Calculations on NbMo2 (Cmcm) with PET-OMAD-S (machine-learned potential) yield a volume of 16.0 Å³/atom.

Calculations on MoN (molybdenum mononitride) (Pm-3m) with PBEsol yield a volume of 11.3 Å³/atom. In experiments on MoN (P63mc), the volume is 10.01 Å³/atom (diffraction).

Calculations on pyrite-type cobalt phosphosulfide with r2SCAN+rVV10 yield a volume of 13.0 Å³/atom.

Calculations on Ag2 Cd1 Pb1 S4 (I-42m) with r2SCAN+SOC yield a volume of 25.3 Å³/atom.

Calculations on Ir1 Si3 Y1 (I4mm) with OFR2 yield a volume of 16.9 Å³/atom.

With GFN1-xTB (tight binding), we obtain for Si3C2 (Cm) a volume of 12.9 Å³/atom.

With PET-OMat-S (machine-learned potential), we obtain for Ag2 Cd1 Ge1 S2 Te2 (Fmm2) a volume of 28.1 Å³/atom.

Calculations on CsKSb2SSe3 (P1) (-2.25% biaxial strain in the (001) plane) with SevenNet-0 (machine-learned potential) yield a volume of 37.9 Å³/atom.

With r2SCAN, we obtain for AgInSe2 (silver indium diselenide) (R-3m) (+1.5% [1-100] uniaxial strain) a volume of 22.8 Å³/atom. In experiments on unstrained AgInSe2 (I-42d), the volume is 27.27 Å³/atom (diffraction).

With r2SCAN, we obtain for Ag2CdGeS4 (I-42m) a volume of 23.0 Å³/atom.

With HSE06, we obtain for La5Ag (P4/mmm) (+1% biaxial strain in the (110) plane) a volume of 35.5 Å³/atom.

Calculations on MgZrO3 (R-3c) with LDA yield a volume of 11.7 Å³/atom.

Calculations on BeC2 (beryllium acetylide) (P4_2/mnm) with r2SCAN+rVV10 yield a volume of 9.6 Å³/atom.

With PET-MAD-S 1.6+D3(BJ) (machine-learned potential), we obtain for cubic BaZrO3 (Pm-3m) (+2% uniaxial strain along [001]) a volume of 14.9 Å³/atom. In experiments on unstrained BaZrO3 (Pm-3m), the volume is 14.73 Å³/atom (diffraction).

Calculations on SiGe3S6Se2 (P1) with r2SCAN+D3(BJ) yield a volume of 26.4 Å³/atom.

With rev-vdW-DF2, we obtain for r-boron nitride (R3m) (under 1.5 GPa pressure) a volume of 8.6 Å³/atom. As measured, BN (F-43m) at ambient pressure has a volume of 5.91 Å³/atom (diffraction).